Compound; Space group; measured; Method; Volume [Å³/atom]
BaMn4FeGe2Sb; P4mm; -; r²SCAN; 19.9
rambergite (manganese sulfide); -; MnS (F-43m): volume = 21.95 Å³/atom (diffraction); r²SCAN; 21.4
Bi3OTe3; P63/m; -; r2SCAN+rVV10; 32.4
Pb8Tb18CoI18; P-3m1; -; r2SCAN+rVV10; 34.8
Hf2NbSi2; P4/mbm; -; r²SCAN; 17.2
LaPd5In2; I4/mmm; -; r²SCAN; 18.2
Mn2Co2NiRhSn2; P-4m2; -; r²SCAN; 14.1
Tl2In3Re5O20; C2/c; -; r²SCAN; 17.8
SmPaO4; I41/amd; -; r²SCAN; 13.3
Mo2FeAl3; R-3m; -; r²SCAN; 14.0
Mn2AuTe6; Pnnm; -; r²SCAN; 29.0
Ru7RhPt2; R3m; -; r²SCAN; 13.9
CoSe; F-43m; CoSe (P63/mmc): volume = 15.12 Å³/atom (diffraction); r2SCAN+rVV10; 20.7
B35C2N35; Pmm2; -; HSE06+D3; 8.9
La18Pd15ZnSn14; Amm2; -; r²SCAN; 25.7
Li2CuAl3Ge6N12; Pc; -; r²SCAN; 10.8
Ca24CuMg7O32; Fmmm; -; PBE0; 12.7
Ba2Mg2Zn2B3As4N3; P321; -; r²SCAN; 19.8
ordered Ga0.5Al0.5N; F-43m; -; r²SCAN; 10.9
Pr3NiTe; P21/m; -; r2SCAN+rVV10; 29.0
NiHf3S6; I41/amd; -; r²SCAN; 20.1
SrCaTi2O6; Cmcm; -; r²SCAN; 11.6
SrSc7In7TiF48; P1; -; r2SCAN0; 15.8
Ba4Ti2Nb4O13; Fmm2; -; r²SCAN; 14.0